Computed values

MACE-MPA-0 (machine-learned potential) predicts that NaAcPb2S4 [I4/mmm] has an enthalpy of formation of -1.20 eV per atom.
DFT-r2SCAN predicts that SrAg2PbCl6 [R-3] (remark: without LO-TO splitting) has a highest Γ-point phonon frequency of 228 cm⁻¹.
DFT-HSE06 predicts that RbTlSiSe3 [P1] (remark: doubtful: it includes the strain energy of another functional's geometry) has an energy of mixing ΔE_mix (reference states: Tl2SiSe3 and Rb2SiSe3, both in space group P-1) of -4.040 meV/atom.
MS1 predicts that ordered HgSn0.5Ge0.5As2 [I-42m] has a DOS within ~0.4 eV of E_F of 0.171 states/eV per atom.
TM gives Ru2CuAl3 [P4/mmm] a DOS within ~0.4 eV of E_F of 0.402 states/eV per atom.
DFT-r2SCAN gives BeGePAs [I2_12_12_1] an enthalpy of formation of -0.29 eV per atom.
HSE06+BSE gives HfSiO4 [I41/amd] (-1% biaxial strain in the (100) plane) (remark: doubtful: the k-points may have missed a band edge, or a crossing of bands) an E_b (lowest direct exciton) of 1.048 eV.
DFT-PBEsol gives Cu3NbSe3Te [R3m] a m_e* of 1.02 m0.
DFT-PBEsol gives ordered BaGaAlSe1.5S2.5 [P1] a speed of sound (longitudinal, polycrystalline) of 3.793 km s⁻¹, a v_t (polycrystal) of 2.131 km s⁻¹ and a Debye temperature from elastic constants of 238.0 K.
DFT-r2SCAN predicts that HfZr2B2 [C2/m] has a cell length a of 5.926 Å, a cell length b of 10.28 Å, a c of 3.394 Å, a D_calc of 7.500 g/cc, a mean NN distance of 2.390 Å and a mean separation ⟨d⟩ between boron and its 6 closest neighbors of 2.407 Å.
AM05 predicts that Ca6Pd2SbAu3 [Immm] has a DOS within ~0.4 eV of E_F of 0.423 states/eV per atom.
DFT-r2SCAN gives Hf2Zr3MoN6 [P-62m] an enthalpy of formation of -1.63 eV per atom.
AM05 gives NaRuF6 [R-3] an enthalpy of formation of -2.12 eV per atom.
DFT-HSE06 predicts that Hf2PtPd [Cmmm] (remark: doubtful: it includes the strain energy of another functional's geometry) has an enthalpy of formation of -0.91 eV per atom.
PET-MAD-S 1.6 (machine-learned potential) gives BaLu2As2 [I4/mmm] an arithmetic mean of the Voigt and Reuss shear moduli of 13.86 GPa, a Hill-averaged Young's modulus of 37.28 GPa, an elastic stiffness constant C11 of 63.70 GPa, an elastic stiffness constant C12 of 27.95 GPa, an elastic stiffness constant C13 of 26.52 GPa and an elastic stiffness constant C33 of 71.77 GPa.
DFT-HSE06 predicts that cubic double perovskite Sr2AlNbO6 has a theoretical energy band gap of 4.61 eV.
DFT-HSE06 predicts that Mg2BeS3 [Cc] has a theoretical direct gap E_g,dir of 4.617 eV.
WC gives LaHg3Al [I4mm] (+0.5% biaxial strain in the (001) plane) a DOS within ~0.2 eV of E_F of 0.433 states/eV per atom.
HISS+SOC predicts that Ca6ZrSe2S6 [Fm-3m] has a volume of 25.1 Å^3/atom.
r2SCAN-L predicts that GaB4P4Sb [Imm2] has a DOS within ~0.2 eV of E_F of 0.019 states/eV per atom.
GFN1-xTB (tight binding) gives ordered PbS0.25Se0.5Te0.25 [P2/m] (biaxially strained by +0.8% in the (001) plane) a softest optical mode frequency at q = 0 (negative if unstable) of -83.15 cm⁻¹.
DFT-r2SCAN predicts that KAuS [Cmcm] (remark: without LO-TO splitting) has a highest Γ-point phonon frequency of 326 cm⁻¹.
DFT-r2SCAN predicts that Cs2TiIBr4Cl [I4mm] has an enthalpy of formation of -1.86 eV per atom.
DFT-PBEsol predicts that V3SnN [Pm-3m] has a theoretical energy band gap of 0.00 eV.
DFT-r2SCAN gives CdHgSe2 [P4/mmm] a volume of 23.3 Å^3/atom.
optB88-vdW gives Nb3In [Pm-3n] (P = 3 GPa) a volume of 18.5 Å^3/atom. In experiments on Nb3In (Pm-3n) at ambient pressure, the volume is 18.64 Å³/atom (diffraction).
SOGGA predicts that InGaSb2 [P-4m2] (+5.4% shear strain between [110] and [001]) (remark: without LO-TO splitting) has a highest Γ-point phonon frequency of 210 cm⁻¹.
DFT-HSE06 gives GaB3Sb2As2 [Cm] (-1% [010] uniaxial strain) a theoretical direct gap E_g,dir of 0.613 eV.
DFT-HSE06 gives FrGaS2 [C2/c] a theoretical direct gap E_g,dir of 4.010 eV and a directionally averaged hole effective mass (harmonic mean) of 2.424 m0.
DFT-HSE06 gives CuAu3Sn4Sb4 [P-43m] an arithmetic mean of the Voigt and Reuss shear moduli of 10.94 GPa, a Hill-averaged Young's modulus of 31.24 GPa, a largest normal-mode wavenumber at the simulation cell's Brillouin-zone center of 125.4 cm⁻¹, an energy of mixing ΔE_mix (reference states: AuSnSb and CuSnSb, both in space group F-43m) of 8.619 meV/atom and a Poisson's ratio (Voigt–Reuss–Hill average) of 0.427.
DFT-PBEsol gives K2Li2TiSe4 [C222] ([100], [001] shear strain component = +0.75%) an E(ε) − E(0) of 0.054 meV/atom and a τ_shear of 0.089 GPa.
DFT-r2SCAN predicts that CmPd2 [Fd-3m] (remark: not the ground state) has a volume of 19.0 Å^3/atom.